First-principles data

Ba4Sn3O10 (No. 139) | MACE-MPA-0 (machine-learned potential) | ΔHf: -2.4 eV atom⁻¹
KCuC2 (P42/mmc) | PET-OMat-S (machine-learned potential) (remark: without LO-TO splitting) | maximum zone-center phonon frequency (no LO-TO splitting): 1979 1/cm; vs observed: highest zone-centre phonon 1959 cm⁻¹ (powder, Raman)
ordered Mg0.5Cd0.5O (No. 166) | DFT-PBEsol | Hill-averaged shear modulus GH: 69.85 GPa | E_VRH: 181.2 GPa | c11: 244.5 GPa | c12: 94.03 GPa | c13: 97.41 GPa
BiAsSe3 (No. 160), at p = 3 GPa | r2SCAN+D3(BJ) (remark: without LO-TO splitting) | maximum zone-center phonon frequency (no LO-TO splitting): 228 1/cm